K2AsTe2 (Pnma): theory against experiment

Volume. Calculations give 36.87 Å³/atom with r2SCAN+rVV10. Measurements give 37.60 Å³/atom (diffraction).